orthorhombic SrAg$_2$F$_6$ [Cmcm] / r2SCAN meta-GGA / per-atom electron population of the occupied Ag(4d) states: 9.3 / mean energy of the filled silver 4d states measured from the valence band edge: -2.30 eV / per-atom electron population of the occupied F(2p) states: 5.7 / mean energy of the filled fluorine 2p states measured from the valence band edge: -2.86 eV
tetragonal CrMnRh$_6$ [P4/mmm] / r2SCAN meta-GGA / d ln μ/d ln V of the magnetic moment μ: 1.09 / bulk modulus (K): 227 GPa
orthorhombic KHgI$_3$ [Pna2$_1$] / r²SCAN+rVV10 / E$_{form}$: -0.88 eV/atom
triclinic C$_{10}$H$_4$Br$_4$N$_2$ [P$\bar{1}$] / r²SCAN+rVV10 / elastic shear modulus: 5.3 GPa / E: 13.5 GPa / Poisson's ratio: 0.28 / density ρ: 2.58 g/cm3 / bulk modulus (K): 9.7 GPa / elastic anisotropy index Aᵁ: 4.3
monoclinic Cu$_2$AgAu [Cm] / r2SCAN meta-GGA / E$_{form}$: 0.02 eV/atom
monoclinic Y$_6$C$_3$OS$_2$ [C2/m] / r2SCAN meta-GGA / mean Y Bader volume: 14.2 Å³ / mean C Bader volume: 20.4 Å³ / mean O Bader volume: 17.7 Å³ / mean S Bader volume: 25.5 Å³
orthorhombic LiZnP$_3$O$_9$ [P2$_1$2$_1$2$_1$] / r2SCAN meta-GGA / ratio of bulk modulus to shear modulus: 1.91 / longitudinal sound velocity: 6.63 km/s / transverse elastic wave velocity v$_t$: 3.68 km/s / mean sound speed: 4.10 km/s / Debye temperature (Θ$_D$): 549 K / lower limit of lattice thermal conductivity: 1.6 W/mK
monoclinic Sc$_3$MgO [Cm] / r2SCAN meta-GGA / number of electrons outside the atoms per formula unit: 0.20
monoclinic Pb$_3$Te$_2$Cl$_2$ [C2/m] / r²SCAN+rVV10 / m$_h$* (∥ b): 0.18 m0 / hole eff. mass (2° from a): 0.54 m0 / hole effective mass at 2° from the normal to the ab plane: 5.2 m0
RbCuPdF5 [Pnma] / r²SCAN+U / volume per atom: 15.1 Å³ per atom; vs experiment: volume 16.70 Å³/atom (diffraction)
orthorhombic K$_3$PuSi$_2$O$_7$ [Cmcm] / r2SCAN meta-GGA / E$_{hull}$: 0.0 meV atom⁻¹ / cohesive energy E$_c$: 5.52 eV/atom / density ρ: 4.16 g/cm3 / formation energy with SOC: -2.816 eV/atom
monoclinic MgCl$_2$·12H$_2$O [P2$_1$/c] / r²SCAN+rVV10 / E$_{form}$: -1.18 eV/atom
tetragonal BaNiCuSb$_2$ [I$\bar{4}$m2] / r2SCAN meta-GGA / per-atom electron population of the occupied Sb(5s) states: 1.7 / normalized first moment of the occupied Sb 5s projected density of states about E$_F$: -9.82 eV / per-atom electron population of the occupied Sb(5p) states: 4.1 / normalized first moment of the occupied Sb 5p projected density of states about E$_F$: -3.27 eV
C10H10Br6N2O2U [P-1] / r²SCAN+rVV10 / ratio of bulk modulus to shear modulus: 2.78 / longitudinal sound velocity: 2.46 km/s / transverse elastic wave velocity v$_t$: 1.21 km/s / mean sound speed: 1.36 km/s / Debye temperature (Θ$_D$): 163 K / lower limit of lattice thermal conductivity: 0.44 W/mK
monoclinic Rb$_2$SnW$_3$O$_{12}$ [C2] / r2SCAN meta-GGA / ⟨q$_{Bader}$⟩(Rb): 0.92 e / ⟨q$_{Bader}$⟩(Sn): 2.66 e / ⟨q$_{Bader}$⟩(W): 3.14 e / ⟨q$_{Bader}$⟩(O): -1.16 e
monoclinic LaAlS$_3$ [P2$_1$/c] / r²SCAN shifted to the HSE06 gap / refractive index n along [010] at λ = 589 nm: 2.50 / RI at 589 nm (52° from the c axis): 2.54 / n(589 nm) at 26° from the a axis: 2.58